InGa3P2Sb2 in Cmm2, +1.5% uniaxial strain along [100]
functional: N12
atomic volume: 25 Å^3/atom

Al2SeSCl2 in Pm, +2.4% uniaxial strain along [010], other dimensions held
functional: MN12-SX
calculated direct band gap: 4.760 eV
hole effective mass (harmonic mean over directions): 2.103 mₑ
median optical transition energy: 8.869 eV

GdCdAsO in P4/nmm, -1.6% biaxial strain parallel to (001)
functional: PBEsol
atomic volume: 18 Å^3/atom

V7Rh in I4/mmm
functional: PBEsol
density of electronic states g(E) within roughly 0.2 eV on either side of the Fermi level: 0.841 states/eV per atom

Ti8Fe3Ag in P4/mmm
functional: PET-OMat-S (machine-learned potential)
ΔEf: -0.2 eV atom⁻¹

Hf2ZrMo3N6 in P-62m
functional: r2SCAN
density of electronic states g(E) within roughly 0.4 eV on either side of the Fermi level: 0.259 states/eV per atom

ScInCr2O8 in P-3m1
functional: DSH
calculated direct band gap: 2.648 eV

cubic K2SnBr6 in Fm-3m
functional: SCAN
remark: doubtful
hole effective mass (harmonic mean over directions): 1.132 mₑ

Sb4Te3 in R-3m, -2.25% biaxial strain parallel to (0001)
functional: r2SCAN+D3(BJ)
perpendicular strain ε⊥ along the (0001) normal: 3.208 %

MnFe2Al3 in P4/mmm
functional: PBEsol+DMFT
largest persistent d-electron local moment in the paramagnet: 2.155 Bohr magnetons
largest instantaneous d-shell magnetic moment: 2.675 Bohr magnetons

Ba2LuRuO6 in Fm-3m, started as R-3
functional: PBEsol
remark: not the ground state
atomic volume: 14 Å^3/atom
lab value: volume 14.15 Å³/atom (diffraction)

Pd3InSn2Sb6 in R-3
functional: BEEF-vdW
density of electronic states g(E) within roughly 0.4 eV on either side of the Fermi level: 0.565 states/eV per atom

Cd5SeTe4 in I-4m2
functional: PBEsol
elastic tensor component C33: 53.72 GPa
elastic tensor component C44: 19.93 GPa
νH: 0.351
longitudinal acoustic velocity (polycrystalline average): 3.272 km/s
speed of sound (shear waves, polycrystal): 1.567 km/s
Debye temperature ΘD from the average sound velocity: 163.7 K

CI4 in I-42m, uniaxial strain ∥ [110]: +1.6%, transverse dimensions constant
functional: TASK
calculated band gap Eg: 1.8 eV

Fe6NiPtN2 in P4/mmm, P4/mmm order with 67% unlike pairs
functional: r2SCAN
atomic volume: 11 Å^3/atom

Mg5SSe4 in Immm
functional: PBEsol
ΔEf: -1.3 eV atom⁻¹

UAuGa in P6_3/mmc
functional: PBEsol
calculated density: 14.98 g/cm3
avg. NN distance rNN: 2.783 angstrom
unit cell dimension a: 4.786 angstrom
unit-cell parameter c: 5.643 angstrom
avg. NN distance at the Au site (11 neighbors): 2.959 angstrom

Al6Se5S in P3m1, external pressure of 1 GPa
functional: PET-OMat-S+D3(BJ) (machine-learned potential)
atomic volume: 23 Å^3/atom

Fe2Pt6CuAg in Cm
functional: v2-sregTM
density of electronic states g(E) within roughly 0.2 eV on either side of the Fermi level: 0.622 states/eV per atom
near-EF spin polarization: -34.36 %
largest local spin magnetic moment μ_spin: 3.170 Bohr magnetons

ZnGa2S2TeSe in P1
functional: r2SCAN
atomic volume: 24 Å^3/atom

Rh2CoAl3 in P4/mmm
functional: MACE-MPA-0 (machine-learned potential)
atomic volume: 13 Å^3/atom

SiC in P3m1
functional: LDA
atomic volume: 10 Å^3/atom
lab value: SiC (R3m): volume 10.36 Å³/atom (diffraction)

Sc2Te3 in Fddd, external pressure of 1.5 GPa
functional: HSE06
calculated direct band gap: 0.501 eV

Cs4RbKBi2 in P-62m
functional: HSE06
calculated direct band gap: 0.505 eV

CePd2Zn3 in P6/mmm
functional: PET-OMat-S (machine-learned potential)
atomic volume: 18 Å^3/atom

CoNiAgAl3 in I4/mmm
functional: r2SCAN
unit cell dimension a: 4.054 angstrom
unit-cell parameter c: 19.04 angstrom
calculated density: 6.503 g/cm3
avg. NN distance rNN: 2.509 angstrom

Ni2Pt7 in Fmmm
functional: r2SCAN
remark: doubtful
atomic volume: 14 Å^3/atom

La6BiSe8 in Fm-3m
functional: LDA
density of electronic states g(E) within roughly 0.4 eV on either side of the Fermi level: 0.476 states/eV per atom

C4H5N2O3P in P2_1/c, external pressure of 2 GPa
functional: rVV10
remark: doubtful
hole effective mass (harmonic mean over directions): 2.235 mₑ

Hf2CrSi2 in C2/m
functional: PET-OMat-S (machine-learned potential)
ΔEf: -0.6 eV atom⁻¹

In2Al4P3Sb3 in P3m1
functional: r2SCAN
remark: doubtful: the gap is so narrow that the bands may be crossed or inverted
calculated direct band gap: 0.024 eV

ZnScAlSe2Te2 in C2
functional: PBEsol
atomic volume: 29 Å^3/atom